Relaxed structures from a DFT study of Ag on Zr's site in Pb2ZrTiO6 (R3m)

They can include metastable forms and reference structures, such as a clean host or a free molecule. Learned potentials proposed many of the starting structures, and made any amorphous part.

A periodic cell (AgO78Pb26Ti13Zr12, charge -1), relaxed in r2SCAN:
130
Lattice="11.4679 -3.3105 4.7477 8.6009 1.6552 -9.4954 2.867 8.2762 9.4954" pbc="T T T"
O 9.832 2.511 -7.63
Ti 8.631 1.686 -6.25
O 12.896 0.63 -5.351
O 7.2 0.738 -5.316
O 10.047 0.882 -5.302
O 8.497 3.315 -5.326
O 15.757 0.857 -5.247
Pb 11.562 3.333 -4.841
Zr 11.51 0.008 -3.875
Zr 17.209 0.032 -3.882
Zr 8.613 4.96 -3.868
O 11.744 1.799 -2.976
O 18.61 -1.04 -2.872
O 15.691 -0.901 -2.884
O 5.743 1.762 -2.86
O 10.112 4.028 -2.91
O 7.065 4.12 -2.863
O 12.779 4.286 -2.884
O 12.971 -0.945 -2.849
O 17.298 1.741 -2.836
Pb 14.358 1.688 -2.458
Pb 8.64 1.69 -2.407
Pb 11.452 6.62 -2.447
Ti 11.544 3.355 -1.564
Ti 14.332 -1.645 -1.49
Ti 5.701 3.326 -1.506
Ti 17.204 3.309 -1.496
O 10.246 2.35 -0.792
O 2.743 0.012 -0.577
O 14.336 -0.003 -0.566
O 7.209 2.556 -0.558
O 13.035 2.588 -0.593
O 18.691 2.572 -0.554
O 11.383 4.977 -0.563
O 17.121 4.976 -0.584
O 12.941 7.383 -0.561
O 10.086 7.54 -0.553
O 8.497 -0.02 -0.508
O 4.326 2.407 -0.543
O 15.856 2.409 -0.53
Pb 11.319 0.089 -0.071
Pb 8.586 4.848 -0.051
Pb 5.79 0.013 0.045
Pb 17.205 0.053 -0.038
Pb 14.336 4.94 -0.012
Pb 11.463 9.847 -0.039
Ag 8.555 1.616 0.756
Zr 2.848 1.64 0.896
Zr 14.309 1.638 0.883
Zr 11.453 6.576 0.904
Zr 17.218 6.608 0.881
O 10.087 0.834 1.793
O 8.751 3.324 1.766
O 11.426 -1.531 1.892
O 4.17 0.6 1.943
O 15.827 0.737 1.907
O 12.751 0.837 1.879
O 2.902 3.406 1.892
O 14.479 3.394 1.875
O 20.203 3.401 1.892
O 7.203 5.58 1.886
O 18.669 5.623 1.875
O 12.959 5.657 1.885
O 9.887 5.756 1.9
O 15.664 5.812 1.892
O 11.53 8.343 1.877
O 6.745 0.906 2.01
Pb 11.187 3.129 2.196
Pb 14.445 -1.767 2.296
Pb 8.669 -1.654 2.304
Pb 5.904 3.182 2.254
Pb 17.108 3.36 2.302
Pb 14.396 8.261 2.291
Pb 8.63 8.479 2.258
Ti 5.74 -0.008 3.291
Ti 11.514 -0.038 3.261
Ti 14.286 4.943 3.261
Ti 20.062 4.949 3.255
Ti 8.591 5.04 3.273
O 7.228 3.956 4.125
O 20.003 6.633 4.146
O 10.024 -0.855 4.164
O 12.891 -0.757 4.212
O 11.349 1.646 4.172
O 17.142 1.641 4.195
O 12.981 4.038 4.227
O 10.034 4.142 4.155
O 18.679 4.094 4.214
O 4.333 4.245 4.202
O 15.818 4.178 4.174
O 14.207 6.575 4.229
O 5.511 1.612 4.294
O 8.487 6.55 4.276
Pb 8.667 1.684 4.682
Pb 14.319 1.686 4.72
Pb 17.216 6.614 4.7
Pb 5.711 6.693 4.712
Pb 11.527 6.727 4.708
Zr 5.771 3.342 5.609
Zr 11.47 3.349 5.584
Zr 17.229 3.298 5.631
Zr 8.621 8.3 5.625
O 7.203 2.35 6.637
O 12.908 2.359 6.609
O 9.909 2.515 6.609
O 15.598 2.537 6.601
O 17.236 5.027 6.648
O 5.886 5.11 6.612
O 11.559 5.1 6.615
O 4.317 7.334 6.62
O 6.993 7.574 6.623
O 12.751 7.56 6.641
O 10.064 7.345 6.653
Pb 14.386 4.923 7.035
Pb 11.528 0.107 7.051
Pb 8.624 4.97 7.071
Ti 14.382 1.65 7.993
Ti 5.731 6.598 8.008
Ti 11.47 6.606 7.984
O 12.926 0.805 8.921
O 14.254 3.341 8.906
O 10.083 5.712 8.923
O 18.682 5.833 8.915
O 7.214 5.886 8.929
O 12.948 5.885 8.909
O 15.835 5.722 8.961
Pb 11.496 3.273 9.454
Zr 14.322 4.996 10.365
O 12.753 4.189 11.352
O 8.689 6.691 11.382

A periodic cell (AgO78Pb26Ti13Zr12, charge +1), relaxed in r2SCAN:
130
Lattice="11.4679 -3.3105 4.7477 8.6009 1.6552 -9.4954 2.867 8.2762 9.4954" pbc="T T T"
O 9.91 2.522 -7.601
Ti 8.603 1.677 -6.242
O 7.202 0.749 -5.324
O 12.95 0.759 -5.262
O 10.058 0.898 -5.299
O 8.52 3.308 -5.312
Pb 11.411 3.285 -4.794
Zr 17.207 0.035 -3.914
Zr 8.572 4.964 -3.858
Zr 11.461 -0.027 -3.848
O 12.95 -0.957 -2.851
O 18.645 -0.993 -2.877
O 15.666 -0.83 -2.889
O 11.535 1.747 -2.877
O 5.77 1.765 -2.858
O 17.234 1.753 -2.851
O 10.056 3.993 -2.869
O 7.002 4.172 -2.869
O 12.766 4.149 -2.85
Pb 8.603 1.636 -2.492
Pb 11.401 6.71 -2.462
Pb 14.403 1.655 -2.437
Ti 11.529 3.342 -1.552
Ti 14.305 -1.639 -1.488
Ti 17.19 3.322 -1.502
Ti 5.669 3.365 -1.542
O 2.748 0.008 -0.552
O 14.299 0.008 -0.558
O 8.371 0.053 -0.603
O 10.091 2.281 -0.617
O 4.347 2.408 -0.564
O 12.931 2.532 -0.567
O 7.279 2.647 -0.601
O 18.665 2.553 -0.569
O 17.12 4.982 -0.561
O 12.92 7.378 -0.57
O 10.068 7.527 -0.555
O 15.799 2.42 -0.543
O 11.352 4.929 -0.548
Pb 5.841 0.023 -0.098
Pb 17.15 0.047 -0.064
Pb 11.386 0.063 -0.086
Pb 8.584 4.88 -0.095
Pb 14.361 5 -0.023
Ag 8.594 1.665 0.648
Zr 2.905 1.635 0.915
Zr 14.283 1.674 0.896
Zr 11.412 6.586 0.873
O 9.923 0.664 1.725
O 7.075 1.018 1.739
O 8.811 3.314 1.727
O 5.87 -1.488 1.874
O 11.479 -1.516 1.909
O 15.776 0.711 1.908
O 4.423 0.776 1.915
O 12.696 0.873 1.871
O 2.952 3.426 1.881
O 14.418 3.429 1.889
O 20.158 3.399 1.88
O 7.223 5.598 1.877
O 18.655 5.649 1.878
O 9.902 5.74 1.909
O 12.973 5.748 1.872
O 15.663 5.838 1.884
O 11.597 8.353 1.874
Pb 8.633 -1.45 2.231
Pb 5.868 3.157 2.233
Pb 11.26 3.254 2.241
Pb 14.423 -1.755 2.3
Pb 17.19 3.412 2.303
Pb 14.181 8.132 2.279
Pb 8.573 8.477 2.266
Ti 5.651 -0.061 3.29
Ti 11.556 -0.028 3.29
Ti 14.3 4.933 3.266
Ti 20.058 5.009 3.256
Ti 8.564 5.056 3.287
O 11.341 1.668 4.149
O 10.063 -0.846 4.171
O 7.226 -0.711 4.151
O 12.938 -0.728 4.24
O 5.685 1.652 4.178
O 17.091 1.663 4.194
O 7.216 4.02 4.159
O 12.938 4.107 4.226
O 18.646 4.098 4.187
O 4.304 4.233 4.233
O 10.035 4.187 4.165
O 15.801 4.227 4.195
O 8.486 6.599 4.238
O 14.224 6.638 4.179
O 19.981 6.611 4.202
Pb 8.576 1.668 4.65
Pb 14.341 1.674 4.743
Pb 5.663 6.646 4.725
Pb 11.463 6.648 4.697
Pb 17.214 6.558 4.716
Zr 5.726 3.314 5.598
Zr 11.435 3.303 5.595
Zr 17.235 3.282 5.638
Zr 8.596 8.298 5.623
O 12.894 2.35 6.615
O 7.19 2.384 6.646
O 9.889 2.504 6.628
O 15.597 2.582 6.633
O 17.275 5.047 6.635
O 5.851 5.08 6.609
O 11.522 5.072 6.65
O 4.294 7.318 6.627
O 10.057 7.348 6.623
O 12.738 7.498 6.642
O 6.98 7.559 6.626
Pb 14.399 4.857 7.037
Pb 11.484 0.063 7.053
Pb 8.532 4.914 7.058
Ti 11.453 6.538 7.947
Ti 14.349 1.629 8.014
Ti 5.712 6.609 8.01
O 12.924 0.758 8.928
O 14.232 3.33 8.926
O 10.039 5.754 8.925
O 7.174 5.852 8.931
O 18.69 5.885 8.906
O 15.817 5.719 8.955
O 12.892 5.902 8.965
Pb 11.459 3.281 9.466
Pb 2.886 8.243 9.466
Zr 8.612 5.011 10.389
Zr 14.297 5.007 10.38
O 12.778 4.13 11.377

A periodic cell (AgO78Pb26Ti13Zr12, charge +3), relaxed in r2SCAN:
130
Lattice="11.4679 -3.3105 4.7477 8.6009 1.6552 -9.4954 2.867 8.2762 9.4954" pbc="T T T"
O 9.923 2.463 -7.579
Ti 8.564 1.638 -6.212
O 7.158 0.783 -5.297
O 10.024 0.846 -5.268
O 8.499 3.282 -5.312
O 12.959 0.704 -5.238
Pb 11.355 3.31 -4.779
Zr 17.202 0.036 -3.906
Zr 8.591 4.998 -3.907
Zr 11.433 -0.014 -3.844
O 12.912 -1.045 -2.868
O 18.652 -0.992 -2.876
O 15.652 -0.82 -2.861
O 5.732 1.729 -2.861
O 6.991 4.187 -2.894
O 12.696 4.167 -2.891
O 11.483 1.704 -2.804
O 17.296 1.73 -2.825
O 9.971 3.926 -2.832
Pb 11.515 6.761 -2.455
Pb 8.652 1.714 -2.415
Pb 14.389 1.669 -2.415
Ti 14.291 -1.636 -1.463
Ti 17.175 3.325 -1.478
Ti 5.705 3.39 -1.529
Ti 11.516 3.36 -1.54
O 7.262 2.609 -0.676
O 8.508 -0.159 -0.575
O 4.403 2.338 -0.563
O 18.698 2.545 -0.587
O 12.925 2.554 -0.57
O 11.332 4.979 -0.595
O 2.819 -0.026 -0.524
O 14.249 -0.013 -0.545
O 10.082 2.401 -0.501
O 15.812 2.363 -0.511
O 17.097 4.922 -0.485
O 12.888 7.42 -0.507
O 10.016 7.479 -0.525
Pb 8.636 5.17 -0.43
Pb 17.195 0.006 -0.058
Pb 5.926 0.219 -0.116
Pb 11.235 0.235 -0.03
Pb 14.395 4.999 -0.038
Pb 11.432 9.793 -0.016
Zr 2.838 1.523 0.834
Ag 8.549 1.966 0.772
Zr 14.308 1.646 0.893
Zr 11.344 6.516 0.912
O 6.948 1.398 1.815
O 3.304 3.363 1.817
O 7.194 4.247 1.761
O 9.765 5.543 1.793
O 11.339 -1.461 1.899
O 5.9 -1.421 1.863
O 15.741 0.67 1.934
O 9.835 0.929 1.91
O 12.668 0.901 1.896
O 20.12 3.346 1.946
O 14.377 3.416 1.881
O 18.607 5.618 1.918
O 12.914 5.706 1.9
O 15.63 5.852 1.881
O 11.537 8.299 1.907
O 4.431 0.835 1.954
O 7.032 5.646 2.129
Pb 14.58 -1.755 2.239
Pb 8.748 -1.284 2.19
Pb 17.281 3.461 2.194
Pb 11.502 3.211 2.293
Pb 14.089 8.097 2.267
Pb 8.515 8.498 2.265
Pb 5.42 2.952 2.415
Ti 14.293 4.939 3.24
Ti 20.056 5.056 3.24
Ti 5.648 -0.13 3.307
Ti 11.575 -0.033 3.32
Ti 8.589 4.998 3.389
O 4.507 4.19 4.044
O 10.052 4.064 4.11
O 10.064 -0.84 4.193
O 7.219 -0.69 4.169
O 11.389 1.624 4.204
O 17.045 1.637 4.229
O 5.635 1.652 4.206
O 12.939 4.038 4.201
O 18.686 3.986 4.204
O 15.807 4.259 4.175
O 8.58 6.584 4.241
O 14.192 6.604 4.175
O 12.961 -0.725 4.283
O 19.963 6.579 4.265
O 7.341 4.019 4.412
Pb 14.407 1.595 4.683
Pb 8.611 1.682 4.657
Pb 11.492 6.561 4.728
Pb 17.203 6.618 4.733
Pb 5.644 6.669 4.709
Zr 17.076 3.366 5.544
Zr 11.481 3.23 5.629
Zr 8.627 8.254 5.63
Zr 5.764 3.325 5.667
O 9.855 2.515 6.634
O 15.551 2.603 6.605
O 11.47 4.987 6.577
O 17.348 5.021 6.64
O 12.806 7.323 6.645
O 7.003 7.496 6.643
O 12.914 2.203 6.681
O 7.121 2.292 6.733
O 5.684 5.071 6.662
O 10.049 7.267 6.656
O 4.289 7.376 6.685
Pb 11.356 -0.016 7.048
Pb 8.682 4.933 7.045
Pb 14.324 5.078 7.04
Ti 14.317 1.713 7.997
Ti 5.735 6.578 8.025
Ti 11.452 6.576 7.989
O 13.053 0.63 8.94
O 10.066 5.599 8.939
O 12.891 5.684 8.929
O 7.172 5.808 8.946
O 18.636 5.843 8.948
O 15.79 5.681 8.958
O 14.309 3.203 9.051
Pb 11.449 3.436 9.449
Zr 14.316 5.05 10.412
Zr 8.592 5.062 10.397
O 12.753 4.137 11.408

A periodic cell (AgO78Pb26Ti13Zr12, charge -2, atomic moments summing to 1 μB), relaxed in r2SCAN:
130
Lattice="11.4679 -3.3105 4.7477 8.6009 1.6552 -9.4954 2.867 8.2762 9.4954" pbc="T T T"
O 9.816 2.546 -7.605
Ti 8.591 1.661 -6.231
O 12.891 0.646 -5.318
O 7.189 0.713 -5.313
O 10.048 0.902 -5.306
O 15.773 0.905 -5.261
O 8.46 3.309 -5.305
Pb 11.515 3.326 -4.807
Zr 11.455 0.009 -3.862
Zr 17.177 -0.024 -3.849
Zr 8.595 4.959 -3.85
O 12.902 -0.987 -2.855
O 18.61 -1.019 -2.855
O 15.601 -0.817 -2.871
O 17.302 1.736 -2.852
O 5.795 1.755 -2.855
O 11.687 1.781 -2.922
O 10.065 4.007 -2.869
O 7.013 4.18 -2.867
O 12.737 4.275 -2.877
Pb 14.318 1.643 -2.443
Pb 11.477 6.642 -2.431
Pb 8.591 1.685 -2.304
Ti 14.325 -1.655 -1.482
Ti 5.693 3.328 -1.496
Ti 17.186 3.301 -1.48
Ti 11.502 3.352 -1.526
O 10.209 2.378 -0.692
O 8.513 -0.06 -0.551
O 2.725 -0.003 -0.559
O 14.267 0.003 -0.578
O 7.17 2.632 -0.574
O 13.003 2.596 -0.577
O 18.686 2.58 -0.557
O 17.084 4.961 -0.566
O 12.936 7.373 -0.56
O 10.084 7.572 -0.553
O 4.314 2.392 -0.542
O 15.845 2.386 -0.538
O 11.363 4.985 -0.539
Pb 17.187 0.012 -0.027
Pb 11.269 0.1 -0.029
Pb 8.58 4.83 -0.002
Pb 14.328 4.957 0.002
Pb 11.438 9.879 -0.027
Pb 5.765 0.058 0.059
Zr 2.816 1.65 0.899
Ag 8.533 1.625 0.91
Zr 14.292 1.64 0.881
Zr 11.457 6.595 0.907
Zr 17.194 6.619 0.889
O 11.481 -1.564 1.918
O 4.142 0.578 1.939
O 15.791 0.685 1.871
O 10.203 0.799 1.914
O 12.806 0.814 1.919
O 2.942 3.4 1.897
O 14.488 3.395 1.88
O 20.191 3.414 1.894
O 8.832 3.493 1.903
O 7.163 5.603 1.882
O 12.932 5.643 1.901
O 18.649 5.636 1.88
O 15.631 5.833 1.89
O 9.862 5.917 1.926
O 11.553 8.375 1.874
O 6.693 0.94 2
Pb 11.223 3.119 2.241
Pb 8.612 -1.699 2.337
Pb 14.34 -1.651 2.329
Pb 5.792 3.232 2.297
Pb 17.097 3.341 2.306
Pb 8.628 8.255 2.316
Pb 14.369 8.294 2.307
Ti 5.719 0 3.296
Ti 11.448 -0.026 3.265
Ti 20.046 4.927 3.257
Ti 8.594 4.96 3.273
Ti 14.273 4.953 3.276
O 10.025 -0.883 4.2
O 12.911 -0.77 4.2
O 11.36 1.645 4.221
O 17.056 1.67 4.178
O 7.212 3.983 4.162
O 12.984 4.027 4.247
O 18.677 4.073 4.211
O 4.337 4.236 4.192
O 10.07 4.235 4.213
O 15.818 4.224 4.176
O 8.445 6.607 4.215
O 14.199 6.581 4.228
O 19.963 6.643 4.151
O 5.489 1.621 4.289
Pb 8.621 1.614 4.735
Pb 14.304 1.67 4.729
Pb 11.468 6.633 4.725
Pb 17.152 6.605 4.715
Pb 5.711 6.662 4.719
Zr 5.744 3.329 5.632
Zr 11.464 3.311 5.623
Zr 17.192 3.3 5.636
Zr 8.589 8.282 5.644
O 7.18 2.322 6.638
O 9.878 2.521 6.621
O 15.582 2.546 6.616
O 17.262 5.043 6.644
O 5.853 5.085 6.623
O 11.565 5.064 6.622
O 4.296 7.299 6.633
O 10.031 7.284 6.643
O 6.986 7.531 6.634
O 12.738 7.503 6.638
O 12.896 2.323 6.653
Pb 11.472 0.034 7.072
Pb 8.602 4.963 7.072
Pb 14.351 4.976 7.053
Ti 14.339 1.657 8.014
Ti 5.728 6.627 8.013
Ti 11.455 6.605 8
O 12.934 0.749 8.939
O 14.226 3.305 8.943
O 10.07 5.675 8.93
O 7.202 5.88 8.932
O 12.942 5.853 8.92
O 18.657 5.868 8.944
O 15.816 5.692 8.952
Pb 11.472 3.306 9.466
Zr 14.319 4.99 10.377
O 12.727 4.21 11.359
O 8.695 6.696 11.396

A periodic cell (AgO78Pb26Ti13Zr12, atomic moments summing to 1 μB), relaxed in r2SCAN:
130
Lattice="11.4679 -3.3105 4.7477 8.6009 1.6552 -9.4954 2.867 8.2762 9.4954" pbc="T T T"
O 9.88 2.518 -7.618
Ti 8.635 1.664 -6.241
O 7.23 0.726 -5.309
O 12.96 0.691 -5.317
O 10.088 0.895 -5.309
O 8.509 3.307 -5.322
Pb 11.527 3.309 -4.802
Zr 11.497 -0.014 -3.853
Zr 17.221 0.016 -3.892
Zr 8.613 4.946 -3.855
O 12.956 -0.985 -2.854
O 18.634 -1.018 -2.86
O 15.663 -0.822 -2.887
O 17.315 1.747 -2.855
O 11.665 1.763 -2.915
O 10.096 3.995 -2.881
O 7.045 4.144 -2.86
O 12.783 4.211 -2.874
O 5.797 1.749 -2.848
Pb 8.627 1.661 -2.416
Pb 14.38 1.656 -2.437
Pb 11.441 6.638 -2.442
Ti 14.339 -1.648 -1.484
Ti 5.698 3.339 -1.517
Ti 11.533 3.33 -1.534
Ti 17.207 3.302 -1.494
O 10.186 2.341 -0.676
O 2.753 0.004 -0.566
O 14.298 -0.004 -0.56
O 4.356 2.388 -0.552
O 7.259 2.607 -0.561
O 13.009 2.565 -0.58
O 18.7 2.564 -0.561
O 11.391 4.956 -0.561
O 17.118 4.964 -0.565
O 12.952 7.37 -0.552
O 10.101 7.537 -0.558
O 8.427 0.006 -0.549
O 15.851 2.382 -0.54
Pb 11.36 0.06 -0.056
Pb 8.612 4.835 -0.058
Pb 5.811 0.017 -0.041
Pb 17.204 0.033 -0.047
Pb 14.359 4.963 -0.017
Pb 11.48 9.871 -0.032
Ag 8.571 1.622 0.74
Zr 2.884 1.644 0.902
Zr 14.312 1.647 0.896
Zr 11.457 6.583 0.894
O 9.96 0.643 1.79
O 8.823 3.305 1.782
O 11.492 -1.535 1.905
O 4.289 0.662 1.93
O 15.809 0.697 1.909
O 12.716 0.872 1.874
O 6.86 0.968 1.872
O 2.968 3.414 1.887
O 14.482 3.401 1.88
O 20.208 3.391 1.882
O 7.221 5.566 1.879
O 18.66 5.607 1.881
O 9.907 5.745 1.9
O 12.956 5.657 1.885
O 15.657 5.838 1.885
O 11.568 8.347 1.882
Pb 11.275 3.237 2.245
Pb 14.439 -1.765 2.3
Pb 8.69 -1.536 2.261
Pb 5.862 3.208 2.262
Pb 17.187 3.382 2.311
Pb 14.359 8.24 2.304
Pb 8.634 8.438 2.277
Ti 5.729 -0.029 3.277
Ti 11.545 -0.026 3.281
Ti 14.312 4.947 3.263
Ti 8.591 5.035 3.284
Ti 20.078 4.978 3.26
O 10.076 -0.879 4.178
O 7.228 -0.733 4.176
O 12.935 -0.73 4.223
O 5.592 1.629 4.227
O 17.114 1.645 4.197
O 11.336 1.657 4.169
O 7.244 3.986 4.152
O 12.976 4.06 4.221
O 18.684 4.073 4.197
O 4.347 4.242 4.208
O 10.069 4.194 4.173
O 15.83 4.209 4.184
O 8.491 6.587 4.233
O 14.23 6.609 4.198
O 19.996 6.606 4.194
Pb 8.65 1.664 4.676
Pb 14.364 1.696 4.735
Pb 17.229 6.578 4.712
Pb 5.691 6.651 4.721
Pb 11.504 6.668 4.705
Zr 5.764 3.319 5.613
Zr 11.477 3.317 5.606
Zr 17.256 3.29 5.635
Zr 8.623 8.289 5.631
O 7.207 2.347 6.646
O 12.921 2.342 6.62
O 9.907 2.528 6.625
O 15.617 2.57 6.618
O 17.308 5.037 6.64
O 5.88 5.086 6.615
O 11.579 5.082 6.639
O 4.314 7.31 6.631
O 10.067 7.317 6.636
O 12.755 7.533 6.642
O 6.996 7.563 6.622
Pb 14.402 4.901 7.049
Pb 11.495 0.048 7.062
Pb 8.588 4.923 7.063
Ti 14.368 1.635 8.007
Ti 5.736 6.599 8.014
Ti 11.472 6.564 7.97
O 12.95 0.762 8.93
O 14.252 3.324 8.925
O 10.085 5.703 8.925
O 7.215 5.865 8.926
O 12.946 5.9 8.939
O 18.716 5.884 8.913
O 15.85 5.697 8.956
Pb 11.487 3.264 9.467
Zr 8.632 4.976 10.387
Zr 14.322 4.986 10.378
O 12.766 4.167 11.368
O 8.716 6.729 11.372

A periodic cell (AgO78Pb26Ti13Zr12, charge +2, atomic moments summing to 0.9 μB), relaxed in r2SCAN:
130
Lattice="11.4679 -3.3105 4.7477 8.6009 1.6552 -9.4954 2.867 8.2762 9.4954" pbc="T T T"
O 9.921 2.438 -7.592
Ti 8.58 1.643 -6.209
O 7.152 0.823 -5.284
O 10.031 0.84 -5.271
O 8.54 3.301 -5.316
O 12.935 0.745 -5.249
Pb 11.411 3.334 -4.758
Zr 17.219 0.044 -3.899
Zr 8.589 4.972 -3.89
Zr 11.451 -0.014 -3.83
O 12.95 -0.995 -2.863
O 18.667 -0.965 -2.865
O 15.683 -0.854 -2.861
O 7.02 4.136 -2.864
O 12.747 4.123 -2.857
O 5.715 1.732 -2.831
O 11.454 1.722 -2.807
O 17.238 1.742 -2.827
O 10.019 4 -2.818
Pb 11.554 6.771 -2.462
Pb 8.636 1.663 -2.362
Pb 14.403 1.688 -2.41
Ti 14.295 -1.637 -1.462
Ti 17.189 3.322 -1.476
Ti 5.72 3.383 -1.494
Ti 11.527 3.359 -1.522
O 8.558 -0.141 -0.604
O 7.216 2.54 -0.593
O 18.66 2.517 -0.567
O 11.383 4.983 -0.575
O 2.818 -0.008 -0.537
O 14.291 -0.01 -0.539
O 4.353 2.411 -0.528
O 15.781 2.414 -0.519
O 10.052 2.475 -0.489
O 12.907 2.521 -0.549
O 17.115 4.941 -0.504
Pb 8.745 5.165 -0.455
O 10.007 7.446 -0.534
O 12.879 7.45 -0.527
Pb 5.93 0.195 -0.058
Pb 17.184 -0.007 -0.028
Pb 11.272 0.215 -0.023
Pb 14.406 4.997 -0.032
Pb 11.469 9.849 -0.005
Ag 8.576 1.91 0.807
Zr 2.857 1.571 0.884
Zr 14.327 1.65 0.904
Zr 11.391 6.561 0.912
O 7.497 4.382 1.668
O 9.866 5.589 1.847
O 11.341 -1.461 1.884
O 5.867 -1.448 1.885
O 15.772 0.7 1.943
O 4.426 0.812 1.938
O 9.918 0.91 1.893
O 12.699 0.881 1.888
O 7.072 1.144 1.854
O 2.985 3.367 1.875
O 14.34 3.423 1.889
O 20.058 3.351 1.934
O 18.637 5.642 1.91
O 12.964 5.749 1.888
O 15.66 5.819 1.89
O 11.52 8.327 1.913
O 7.166 5.732 2.039
Pb 8.678 -1.216 2.199
Pb 17.321 3.446 2.215
Pb 14.542 -1.729 2.289
Pb 5.515 3.06 2.339
Pb 11.545 3.233 2.294
Pb 14.151 8.15 2.296
Pb 8.527 8.512 2.266
Ti 14.303 4.961 3.246
Ti 20.065 5.06 3.248
Ti 5.651 -0.075 3.315
Ti 11.559 -0.029 3.306
Ti 8.629 5.019 3.378
O 10.02 4.028 4.119
O 10.046 -0.807 4.193
O 12.931 -0.789 4.232
O 7.197 -0.728 4.189
O 5.645 1.639 4.225
O 11.463 1.629 4.208
O 17.123 1.651 4.221
O 18.669 4.037 4.198
O 4.333 4.146 4.177
O 12.903 4.104 4.184
O 15.783 4.232 4.196
O 14.239 6.623 4.177
O 7.261 4.052 4.298
O 8.605 6.593 4.271
O 19.996 6.586 4.259
Pb 14.349 1.573 4.741
Pb 8.575 1.683 4.69
Pb 11.503 6.595 4.727
Pb 17.222 6.64 4.743
Pb 5.646 6.683 4.727
Zr 17.08 3.366 5.534
Zr 11.469 3.249 5.625
Zr 5.751 3.336 5.634
Zr 8.619 8.263 5.642
O 9.879 2.493 6.646
O 15.639 2.483 6.635
O 11.448 5.018 6.567
O 17.32 5.014 6.65
O 12.818 7.322 6.631
O 7.004 7.483 6.642
O 7.159 2.345 6.695
O 12.943 2.335 6.672
O 5.694 5.072 6.663
O 10.078 7.321 6.651
O 4.297 7.375 6.659
Pb 11.447 0.004 7.075
Pb 8.653 4.932 7.073
Pb 14.306 5.013 7.072
Ti 14.327 1.685 8.025
Ti 5.751 6.606 8.032
Ti 11.448 6.569 7.981
O 12.948 0.73 8.944
O 10.053 5.645 8.934
O 12.891 5.689 8.914
O 18.642 5.836 8.949
O 14.315 3.266 9.001
O 15.785 5.715 8.961
O 7.161 5.801 8.958
Pb 11.47 3.377 9.466
Zr 14.302 5.05 10.407
Zr 8.606 5.056 10.407
O 12.784 4.087 11.401

A periodic cell (AgO78Pb26Ti13Zr12, charge +4, atomic moments summing to 0.9 μB), relaxed in r2SCAN:
130
Lattice="11.4679 -3.3105 4.7477 8.6009 1.6552 -9.4954 2.867 8.2762 9.4954" pbc="T T T"
O 9.881 2.599 -7.566
Ti 8.605 1.686 -6.223
O 7.244 0.691 -5.28
O 12.989 0.698 -5.281
O 10.108 0.983 -5.3
O 8.437 3.304 -5.251
Pb 11.444 3.302 -4.827
Zr 17.166 0.021 -3.859
Zr 11.448 -0.003 -3.836
Zr 8.619 4.977 -3.806
O 12.868 -1.092 -2.9
O 11.684 1.766 -2.862
O 17.348 1.776 -2.854
O 18.606 -1.008 -2.82
O 15.573 -0.638 -2.754
O 5.922 1.752 -2.822
O 9.985 3.9 -2.751
O 6.966 4.244 -2.841
O 12.718 4.269 -2.832
Pb 8.58 1.661 -2.522
Pb 14.357 1.675 -2.479
Pb 11.473 6.735 -2.453
Ti 11.607 3.378 -1.574
Ti 14.277 -1.708 -1.503
Ti 17.193 3.306 -1.491
Ti 5.702 3.375 -1.547
O 8.061 0.073 -0.574
O 10.31 1.834 -0.565
O 7.432 2.776 -0.601
O 15.788 -2.247 -0.493
O 2.681 0.015 -0.525
O 13.654 -0.045 -0.489
O 4.513 2.247 -0.503
O 15.819 2.249 -0.545
O 18.663 2.589 -0.525
O 13.027 2.695 -0.55
O 11.284 4.876 -0.471
O 17.039 4.967 -0.529
O 12.995 7.315 -0.535
O 10.126 7.607 -0.546
Pb 17.267 0.048 -0.099
Pb 8.613 4.901 -0.088
Pb 5.763 0.109 0.039
Pb 14.337 5.022 -0.033
Pb 11.461 0.005 0.141
Ag 8.614 1.619 0.672
Zr 2.859 1.68 0.916
Zr 14.32 1.716 0.902
Zr 11.44 6.602 0.887
O 9.872 0.443 1.72
O 6.959 1.192 1.735
O 9.006 3.302 1.71
O 5.971 -1.447 1.831
O 12.572 1.03 1.838
O 11.7 -1.47 1.865
O 15.699 0.589 1.94
O 4.351 0.674 1.906
O 3.037 3.433 1.924
O 14.491 3.403 1.938
O 20.214 3.429 1.91
O 7.195 5.541 1.891
O 18.611 5.63 1.943
O 12.935 5.664 1.906
O 15.644 5.917 1.911
O 11.621 8.368 1.903
O 9.881 5.855 1.966
Pb 8.585 -1.629 2.231
Pb 5.81 3.298 2.216
Pb 11.376 3.328 2.232
Pb 14.398 -1.707 2.269
Pb 17.209 3.446 2.308
Pb 14.239 8.229 2.277
Pb 8.638 8.386 2.285
Ti 5.676 -0.023 3.326
Ti 14.306 4.984 3.288
Ti 20.06 5.001 3.284
Ti 8.596 5.064 3.312
Ti 11.524 0.005 3.361
O 10.145 -0.919 4.212
O 7.25 -0.657 4.171
O 13.021 -0.62 4.229
O 17.026 1.637 4.234
O 5.556 1.653 4.211
O 11.277 1.685 4.188
O 7.243 3.989 4.173
O 18.692 4.054 4.216
O 15.847 4.321 4.238
O 8.406 6.635 4.235
O 14.156 6.661 4.184
O 13 4.079 4.284
O 4.31 4.34 4.274
O 10.064 4.294 4.251
O 19.943 6.606 4.271
Pb 11.481 6.683 4.649
Pb 8.602 1.669 4.664
Pb 14.338 1.744 4.746
Pb 5.715 6.638 4.695
Pb 17.165 6.576 4.693
Pb 22.904 6.598 4.72
Zr 5.754 3.346 5.6
Zr 11.443 3.331 5.639
Zr 17.249 3.296 5.648
Zr 8.591 8.313 5.659
O 12.871 2.296 6.636
O 6.951 7.613 6.646
O 12.664 7.63 6.618
O 7.142 2.314 6.663
O 9.864 2.579 6.677
O 15.591 2.658 6.67
O 5.933 5.077 6.664
O 17.399 5.073 6.671
O 10.008 7.237 6.675
O 4.249 7.274 6.664
O 11.691 5.075 6.756
Pb 8.531 4.923 7.045
Pb 14.398 4.894 6.959
Pb 11.448 0.05 7.068
Ti 11.429 6.585 7.921
Ti 14.321 1.653 8.031
Ti 5.74 6.659 8.032
O 14.063 3.374 8.94
O 15.864 5.548 8.926
O 7.292 6.016 8.944
O 12.958 0.709 8.981
O 10.231 5.642 9.003
O 13.115 6.435 9.025
Pb 11.432 3.25 9.444
Zr 8.621 5 10.383
Zr 14.326 4.967 10.357
O 12.725 4.281 11.375
